According to HSEsol, trigonal barium nickel tantalate [P-3m1, No. 164] (remark: of the electrons alone, at long wavelengths) has a RI of 2.10 and a Δn of 0.0123.

Experiment gives TaAl3 (I4/mmm) a = 3.84 Å (tI8). At the vdW-DF2 level, D022 tantalum trialuminide [I4/mmm, No. 139] shows an a-axis lattice constant of 3.895 Å and a unit-cell edge length c of 8.674 Å.

According to r2SCAN+rVV10, AuBe5-type ZrNi5 [F-43m] has a net magnetic moment μ of 0.3 μB per atom.

At the RPBE level, tetragonal LuAg2 [I4/mmm, No. 139] shows an E_form of -0.3 eV atom⁻¹.

Measurements on MgF2 (P42/mnm) find a static permittivity of 5.1 (ceramic, hot-pressed). According to r2SCAN meta-GGA, sellaite (magnesium fluoride) has a static dielectric constant ε0 of 5.

According to vdW-DF3-opt2, orthorhombic PbAlO(BO3) [Pnma, No. 62] has a calculated energy gap of 2.8 eV.

At the MS2 level, tetragonal triuranium silicide shows a net magnetic moment μ of 0.0 μB per atom.

As measured, Y3Fe5O12 (Ia-3d) has a band gap of 2.8 eV. According to HSE06 hybrid DFT, YIG (YIG) has a calculated min. direct gap of 3.35 eV.

Measurements on CoCl2 (R-3m) find an ordered moment of 3.1 μB (rhombohedral, for Co, neutron diffraction). At the r2SCAN0 level, CdCl2-type cobalt(II) chloride shows a local spin moment on Co of 2.73 μ_B.

According to r2SCANh, sillenite-type Bi12GeO20 (on the r2SCAN structure) has a calculated min. direct gap of 3.95 eV.

At the HSEsol level, orthorhombic K2AgVS4 [Fddd, No. 70] shows a calculated energy gap of 2.3 eV.

Measurements on Bi7O5F11 (C2) find a band gap of 4.05 eV (UV-vis diffuse reflectance). At the an optimally tuned hybrid with spin-orbit coupling level, monoclinic Bi7O5F11 [C2, No. 5] (on the r2SCAN structure) shows a calculated energy gap of 5.3 eV.

When CoTa2O6 (P42/mnm) is measured, a = 4.74, c = 9.18 Å (tetragonal, FeTa2O6 type). At the r2SCAN0 level, trirutile cobalt tantalate shows an a-axis lattice constant of 4.720 Å and a unit-cell edge length c of 9.134 Å.

As measured, K2Ce(PO4)2 (P21/c) has a band gap of 2.46 eV (optical absorption). According to PBEsol with Hubbard-I f levels, tetragonal K2Ce(PO4)2 [I41/amd, No. 141] (on the r2SCAN structure) has a calculated energy gap of 1.7 eV.

According to G0W0@HSE06, orthorhombic SmBiW2O9 [Pnma, No. 62] (on the r2SCAN structure) (remark: 4f levels left out) has a calculated energy gap of 5.0 eV.

As measured, LiI (Fm-3m) has a formation enthalpy of -270.3 kJ/mol, or -1.401 eV/atom (cubic, 298 K). According to r2SCAN, corrected for spin-orbit coupling, cubic lithium iodide has an E_form of -1.4 eV atom⁻¹.

According to revPBE, zircon-type gadolinium vanadate has a C33 of 269 GPa, a C44 of 40.4 GPa and a C66 of 15.8 GPa.

In the lab, CdTe (F-43m) shows a bulk modulus of 42 GPa (zincblende). According to MS2, zinc-blende cadmium telluride has a bulk modulus B of 40 GPa.

Experimentally, CsLu7S11 (Cmce) has a volume of 25.13 Å³/atom (293 K, diffraction). According to vdW-DF2, orthorhombic CsLu7S11 [Cmce, No. 64] has a volume of 27 Å³/atom.

In the lab, Mn2VGa (Fm-3m) shows a net moment of 0.47 μB/atom (at 5 K, on a polycrystal). According to HSEsol, Heusler Mn2VGa [Fm-3m, No. 225] has a net magnetic moment μ of 1.3 μB per atom.

At the optB88-vdW level, C15 LaRh2 [Fd-3m, No. 227] shows a net magnetic moment μ of 0.0 μB per atom.

At the DFT (PBE) level, NaInTe2 [I4/mcm] shows a calculated min. direct gap of 0.75 eV.

At the r2SCAN+rVV10 with independent particles and HSE06's gap level, orthorhombic cadmium antimonide [Pbca, No. 61] (on the r2SCAN+rVV10 structure) shows an electronic contribution to the dielectric constant of 18.8.

At the PBE0 level, haydeeite (Cu3Mg(OH)6Cl2) shows a calculated energy gap of 4.6 eV.